DFT results

HLE17 gives orthorhombic BaCd2O3 (#71) a calculated bandgap energy of 1.56 eV.

TASK gives Lu2Zr2O7 (C2/m) a calculated bandgap energy of 5.98 eV.

r2SCANh predicts that tetragonal CuGa3P2Te2 (#115) (constrained to the CuGa3P2Se2 lattice) has a calculated bandgap energy of 1.04 eV.

HSE06 hybrid DFT gives trigonal AgHgBiF6 (#143) a calculated bandgap energy of 3.65 eV.

BLYP gives Sr2ZrO3F2 (P4/nmm) (on the lattice of Sr2TiO3F2) a calculated bandgap energy of 4.13 eV.

rMS-RPBEl predicts that orthorhombic BS (#42) has a calculated bandgap energy of 2.33 eV. As measured, BS (rhombohedral layered r-BS, R-3m) has a band gap of 3.1 eV (powder, 300 K, UV-visible absorption spectroscopy).

evGW0@PBEsol gives monoclinic GaAlSe3 (#9) a calculated bandgap energy of 2.66 eV.

OFR2 gives TiCu3 (Pmmn) (-2% uniaxial strain along [010]) a calculated bandgap energy of 0.00 eV.

WC predicts that tetragonal PtAl4Sn (#123) (constrained to the PtAl4Ge lattice) has a calculated bandgap energy of 0.00 eV.

HSE06 hybrid DFT predicts that inverse spinel Mg2SnO4 (#74) has a calculated bandgap energy of 4.46 eV.

r2SCAN-L gives B1 ScSe (+0.75% (110) biaxial strain) a calculated bandgap energy of 0.00 eV.

optB86b-vdW gives NbZn2Al (P4/mmm) a calculated bandgap energy of 0.00 eV.

HSE12s gives TaN2F4 (P-1) (-1.5% uniaxial strain along [001]) a calculated bandgap energy of 0.00 eV.

HSE12 predicts that rhombohedral CaSnSe2 (#166) (constrained to the SrSnSe2 lattice) has a calculated bandgap energy of 1.74 eV.

r2SCAN meta-GGA predicts that Pd7Zn (I4/mmm) has a calculated bandgap energy of 0.00 eV.

DFT (PBEsol) gives orthorhombic Mn2Fe3 (#69) a calculated bandgap energy of 0.00 eV.